DFT results

compound	symmetry	case	observed	method	remark	result
3R-InCuO2	-	+2.25% biaxial (0001) strain at constant perpendicular cell length	unstrained InCuO2 (3-layer polytype, R-3m): highest zone-centre phonon 678 cm⁻¹ (powder, Raman)	PET-OMAD-S (machine-learned potential)	without LO-TO splitting	ω_max(Γ) 620 cm^-1
Fe3MnNi4	I4/mmm	-	-	PBEsol	-	D(E) averaged from about 0.2 eV below to about 0.2 eV above EF 0.942 states/eV per atom; spin polarization near the Fermi level -32.72 %; maximum spin magnetic moment on a single atom 2.993 μB